Simulation summary

Task: estimate the MS2 result for KZrS2 (R-3m) (remark: doubtful: it includes the strain energy of another functional's geometry).
Answer: enthalpy of formation -1.7 eV atom⁻¹

Task: estimate the GGA-PBEsol result for NaCrTe2 (R-3m).
Answer: magnetic moment 0.8 μB per atom
Experimentally, NaCrTe2 (P-3m1) has a saturation moment per atom of 0.65 μB (single crystal, in a saturating field, 2 K, SQUID magnetometry).

Q: What does PET-MAD-S 1.6 (machine-learned potential) give for SnZn4Se5 (I-4m2) (remark: without LO-TO splitting)?
A: The highest optical phonon frequency at Γ is 229 cm⁻¹.

Task: estimate the PBEsol+DMFT result for Co5RhPt2 (P3m1).
Answer: highest long-lived on-site d-electron moment in the paramagnetic (PM) phase 1.287 Bohr magnetons, maximum equal-time d-shell moment 1.799 Bohr magnetons and mass enhancement factor 2.695

Task: estimate the r²SCAN result for Cd3Sn2S2Te3 (R3m) (in the Mg3Sn2S2Te3 lattice).
Answer: computed Eg 0.0 eV

Q: What does MACE-MPA-0 (machine-learned potential) give for RhNi (I41/amd)?
A: The enthalpy of formation is 0.0 eV atom⁻¹.

Q: What does PBEsol+DMFT give for MnPd (P4/mmm) (+1% biaxial strain in the (001) plane) (remark: not the ground state)?
A: The highest long-lived on-site d-electron moment in the paramagnetic (PM) phase is 3.940 Bohr magnetons and the maximum equal-time d-shell moment is 4.024 Bohr magnetons.

Task: estimate the r²SCAN result for ThCu2Sb2 (P-3m1) (+1.5% isotropic strain within the (0001) plane).
Answer: lattice constant a 4.487 angstrom, lattice parameter c 6.900 angstrom, D_calc 8.319 g/cm^3, average nearest-neighbor distance 2.729 angstrom, minimum distance from Th to its nearest neighbors 3.219 angstrom and distance from thorium to the furthest atom in its first coordination sphere 3.399 angstrom

Q: What does HSE give for magnesium boron nitride (Mg3BN3) (P4/mmm) (+0.75% isotropic strain within the (100) plane) (remark: without LO-TO splitting)?
A: The highest optical phonon frequency at Γ is 1784 cm⁻¹.

Q: What does PET-MAD-S 1.6 (machine-learned potential) give for C15 NbCo2 (Fd-3m) (-1.2% uniaxial strain along [111])?
A: The V/N is 12 Å^3/atom.
Experiment gives unstrained NbCo2 (Fd-3m) a volume of 12.95 Å³/atom (diffraction).

Q: What does r2SCAN-L give for SnReS4 (C2/m) (under 6 GPa pressure)?
A: The magnetic moment is 0.0 μB per atom.

Task: estimate the vdW-DF3-opt1 result for Ba5Sb2OTe (P4/mmm).
Answer: V/N 37 Å^3/atom

Q: What does r²SCAN give for Co2Pd5Cu (I4/mmm)?
A: The magnetic moment is 0.7 μB per atom.

Q: What does MACE-MPA-0 (machine-learned potential) give for CaTlO6I (P312)?
A: The lowest optical phonon frequency at Γ (imaginary shown as negative) is 46.05 cm⁻¹.

Q: What does GGA-PBEsol give for Ru2Ir3Co (Amm2) (+1% uniaxial strain along [100])?
A: The distance from iridium to the furthest atom in its first coordination sphere is 2.746 angstrom and the ⟨ε⊥⟩ is -0.247 %.

Task: estimate the HSE result for Mg2Y2MnS6 (C2/m).
Answer: computed Eg 2.4 eV

Q: What does PET-MAD-S 1.6+D3(BJ) (machine-learned potential) give for RbKSc2S4 (P-6m2)?
A: The lowest optical phonon frequency at Γ (imaginary shown as negative) is 62.69 cm⁻¹.

Task: estimate the HSE result for Ba5Mn5O13 (P4/m) (on the lattice of Sr5Mn5O13).
Answer: maximum atom-resolved spin moment 3.343 Bohr magnetons

Task: estimate the HSE06+D3 result for aluminum monosulfide (AlS) (P-3m1).
Answer: B0 28 GPa

Task: estimate the TASK result for BeCdHgTe3 (Cm).
Answer: me* 0.14 m0

Q: What does r²SCAN give for Ti8Ru3Ag (P4/mmm)?
A: The B0 is 154 GPa.

Q: What does GGA-PBEsol give for zinc blende beryllium telluride?
A: The orientationally averaged effective hole mass (harmonic average) is 0.274 m0.

Task: estimate the HSE result for NaCaAs (F-43m) (on the lattice of NaCaP).
Answer: threshold energy for strong absorption (10 per micrometer) 2.810 eV, 589 nm reflectivity 20.60 %, refractive index at 589 nm 2.662, optical constant k at λ = 589 nm 0.000, refractive index at 193 nm 1.384 and optical constant k at λ = 193 nm 1.441

Q: What does r²SCAN give for CuCNS (P63mc)?
A: The me* is 0.76 m0.